Simulation summary

As$_{2}$Se$_{2}$S in C2/m, point defect Ni$_\text{i}$ / the study of a defect (r2SCAN+rVV10, against HSE06's band edges) / defect formation energy for a midgap Fermi level, minimized over the allowed atomic chemical potentials: 1.28 eV / interstitial E$_{f}$ at E$_{F}$ = E$_{g}$/2 (elemental chemical potential): 0.39 eV
InGe$_{2}$SbTe$_{5}$ in P3m1, point defect V$_\text{Ge}^{0}$ / r2SCAN+rVV10 / vacancy-induced change in total magnetic moment: 0.00 Bohr magnetons
Pb$_{2}$Ti$_{3}$O$_{8}$ in C2/m, point defect As$_\text{i}$ / the study of a defect in HSE06 (with r2SCAN+rVV10's lattice and size correction) / donor level below the CBM (HSE06): 1.12 eV / HSE06 acceptor ionisation energy of the defect, measured from the top of the valence band: 1.76 eV / HSE06 ionization energy of the deepest defect level, measured from the nearer band edge: 1.12 eV
Zn$_{16}$O$_{15}$Te in Cm / B3LYP / density: 5.64 g/cc / E$_{compound}$ − E$_{competing}$ phases: 82 meV atom⁻¹
AgMg$_{2}$InSe$_{4}$ in Cm / r²SCAN / volume: 27.1 Å^3/atom
GaSn$_{2}$Sb in I-42d / r2SCAN+rVV10 / bulk modulus K: 47 GPa
Zn$_{4}$BeS$_{5}$ in I-4 / r²SCAN / density: 3.89 g/cc / E$_{compound}$ − E$_{competing}$ phases: 9 meV atom⁻¹ / cohesive energy: 3.47 eV atom⁻¹
Sr$_{3}$Bi$_{2}$O in Pbam / r2SCAN+rVV10 / density: 6.33 g/cc / E$_{compound}$ − E$_{competing}$ phases: 73 meV atom⁻¹ / cohesive energy: 3.91 eV atom⁻¹
La$_{24}$Ti$_{11}$SnO$_{60}$ in Pm / r²SCAN / formation energy: -3.62 eV atom⁻¹
CuNb$_{2}$Te$_{4}$ in P2$_{1}$/m / r2SCAN+rVV10 / bulk modulus K: 64 GPa
Cu$_{2}$CdGeTe$_{2}$S$_{2}$ in C2 / r2SCAN+rVV10 / formation energy: -0.33 eV atom⁻¹
Y$_{6}$C$_{3}$I$_{2}$ in C2/m / r²SCAN / density: 5.21 g/cc / E$_{compound}$ − E$_{competing}$ phases: 54 meV atom⁻¹ / cohesive energy: 5.30 eV atom⁻¹ / density of states at the Fermi level: 0.43 per eV per atom
huanzalaite (MgWO$_{4}$) / r²SCAN (remark: without LO-TO splitting) / highest optical phonon frequency at Γ: 921 cm⁻¹; vs measured: highest zone-centre phonon = 916.8 cm⁻¹ (wolframite, 298 K, highest Raman-active mode, Ag; infrared modes not listed, Raman spectroscopy)
Ca3Rh4Ga4 in I-43m, compare: mixture / LDA / DFT-LDA atomic volume: 19.01 Å^3/atom / LDA formation energy: -0.685 eV atom⁻¹
chalcopyrite AgAlTe$_{2}$ / the study of doping limits (r2SCAN, against HSE06's band edges) / n-type pinning energy below the CBM: 0.92 eV / p-type doping limit above the VBM: -0.22 eV / doping limit (lesser of n-type and p-type): -0.22 eV
HfSnF$_{6}$ in Fm-3m / r2SCAN0 / theoretical energy band gap: 6.76 eV
Bi$_{2}$O$_{2}$Te(112) in I4/mmm / r²SCAN / valence band maximum below the vacuum level: 4.69 eV
Hf$_{15}$RhC$_{8}$N$_{8}$ in P1 / r²SCAN / shear modulus: 170 GPa / E-modulus: 412 GPa
α-TeO$_{2}$ / r2SCAN+U+rVV10 / theoretical energy band gap: 3.43 eV; vs measured: optical gap = 3.75 eV (α)
D022 NbPd$_{3}$ / LDA / theoretical energy band gap: 0.00 eV
Sc$_{4}$Al$_{2}$O in I4/mmm / r²SCAN / magnetic moment: 0.00 μ_B/atom
tetradymite (Bi2Te2S) in R-3m / HSE06 / theoretical minimum direct energy gap: 0.63 eV / theoretical band gap with SOC: 0.33 eV; vs measured: band gap = 0.22 eV (polycrystal, from the Seebeck coefficient against temperature)
Ti2Ge in I4/mcm, (001) surface, slab: large / RPBE / DFT (RPBE) adsorption energy for H*: -0.90 eV / DFT (RPBE) adsorption energy for N*: -1.87 eV / RPBE adsorption energy difference E$_{ads}$(H) − E$_{ads}$(N): 0.98 eV
Sn3Te4 in C2/m / r²SCAN / formation energy: -0.23 eV atom⁻¹
Tl$_{3}$Cu$_{3}$Ta$_{2}$S$_{8}$ in C2 / r²SCAN / theoretical minimum direct energy gap: 2.30 eV
BaCa2Zn2 in Cmmm / r²SCAN / shear modulus: 11 GPa / E-modulus: 29 GPa
Ni5Si2 in Cccm / r²SCAN / shear modulus: 62 GPa / E-modulus: 170 GPa
LuNi2 Laves phase in Fd-3m / r²SCAN / r.m.s. velocity on the Fermi surface: 3.26 10⁵ m/s / plasma frequency along the a axis: 3.33 eV / ω$_{p}$ (E ∥ b): 3.33 eV / Drude plasma frequency for E ∥ c: 3.33 eV
MnPd$_{7}$Ge$_{2}$(101) in I4/mmm / r²SCAN / workfunction: 4.54 eV
BaZnS2 in Pnma / r²SCAN / theoretical minimum direct energy gap: 2.30 eV
YZrN$_{2}$ in R-3m / r²SCAN / bulk modulus K: 216 GPa
TlBi$_{2}$Se$_{4}$ in R-3m / r2SCAN+rVV10 / shear modulus: 10 GPa / E-modulus: 29 GPa